First-principles data

In experiments on CuAl2 (I4/mcm), the shear modulus is 41.4 GPa (4.2 K, ultrasonic pulse-echo) and the Poisson's ratio is 0.34 (4.2 K, ultrasonic pulse-echo). In experiments on CuAl2 (body-centred tetragonal, I4/mcm), the Young's modulus is 105 GPa. At the HISS level, CuAl2 (I4/mmm) shows a mean density of states in a window of roughly ±0.2 eV centred on EF of 0.288 states/eV per atom, an avg. Fermi velocity vF of 13.79 10⁵ m/s, an isotropic shear modulus μ (Hill approximation) of 20.34 GPa, a Young's modulus E in the Hill approximation of 57.25 GPa and a Poisson's ratio νH in the Hill approximation of 0.407.
According to DFT (r2SCAN), CuNaSe (Cmme, #67) (+2% biaxial strain in the (001) plane, other dimensions held) (remark: doubtful: it relaxed to a cell whose proportions differ from the given one's by over 8%) has a calculated lowest direct bandgap of 2.323 eV.
According to DFT (PBEsol), Ga₅IrNb (P4/mmm, #123) has an atomic volume of 16 Å³/atom.
According to DFT (r2SCAN), WMo4Al3 (I4/mcm) has a crystal density of 8.788 g/cm³, a ⟨dNN⟩ of 2.563 angstrom, a lattice parameter along the a axis of 9.901 angstrom, a cell parameter along the c axis of 5.000 angstrom and a mean bond length between the Al site and its 10 nearest neighbours of 2.710 angstrom.
At the hybrid DFT (HSE06) level, Pb₂HgCa₄ (R-3m, #166) (remark: doubtful: the gap is so narrow that the bands may be crossed or inverted) shows a calculated lowest direct bandgap of 0.432 eV.
At the DFT (r2SCAN) level, IrCo₃Ag₄Te₈ (R-3m, #166) (-3% biaxial strain in the (0001) plane) shows a relative change in the (0001) interplanar spacing of 1.472 %.
At the DFT-LDA level, ordered PtSe₀.₅S₀.₅ (P4/mmm, #123) (remark: doubtful: it includes the strain energy of another functional's geometry) shows a formation energy per atom of 0.0 eV/atom.
At the r2SCAN+D3(BJ) level, MoS₂ (P-6m2, #187) (+3% biaxial strain in the (0001) plane) shows a calculated energy band gap of 0.5 eV.